First-principles data

Crystal & Symmetry & Case & Method & Computed direct band gap [eV] & experiment \\
\hline
AgCu$_{5}$I$_{6}$ & Pm & +1.5% uniaxial strain along [010], other dimensions held & PBE & 1.020 & - \\
wurtzite GaN & P6$_{3}$mc & +1% biaxial strain in the (0001) plane & GW (G₀W₀@PBEsol) & 2.999 & unstrained GaN (P63mc): band gap = 3.44 eV (direct) \\
O3-NaRhO$_{2}$ & - & - & GW (G₀W₀@PBE) & 2.689 & band gap = 1.8 eV (298 K, UV-vis diffuse reflectance) \\
GaBNP & P$\bar{6}$m2 & at 1 GPa & HSE06@PBE & 1.269 & - \\
Sb2Se3 & Pnma & +3% uniaxial strain along [010] & LDA & 0.623 & unstrained Sb2Se3 (orthorhombic, Pnma): smallest direct gap = 1.17 eV (298 K) \\
GeZnO$_{2}$ & P3m1 & - & B3LYP & 2.033 & - \\
Mg$_{2}$Sb$_{2}$O$_{5}$ & P$\bar{3}$m1 & - & rev-vdW-DF2 & 1.565 & - \\
Mg3SeTe2 & P3m1 & - & PBE & 1.842 & - \\
AlInGa2O6 & R3 & - & revPBE & 2.305 & - \\
Zr$_{3}$S$_{2}$Se$_{4}$ & C2/m & on the lattice of Sn3S2Se4 & HSE06 & 1.721 & - \\
Si$_{3}$N$_{4}$ & Fd$\bar{3}$m & on the lattice of Ge3N4 & WC & 2.594 & unstrained Si3N4 (γ, spinel, Fd-3m): band gap = 5.05 eV (direct) \\
Mg$_{4}$TeO$_{7}$ & F$\bar{4}$3m & - & HSE06@PBE & 2.446 & - \\
ordered MoS$_{1.5}$Se$_{0.5}$ & P3m1 & +3.6% uniaxial strain along [1-100] & HSE06@PBE & 1.762 & - \\
Al$_{6}$Se$_{5}$S & - & nanosheet & HSE06@PBE & 2.721 & - \\
PbTiO$_{3}$ & Pm$\bar{3}$m & on the lattice of PbZrO3 & GW (G₀W₀@PBE) & 2.687 & - \\
Cu$_{2}$GaScO$_{4}$ & P$\bar{3}$m1 & on the lattice of Cu2GaAlO4 & PBE & 1.878 & - \\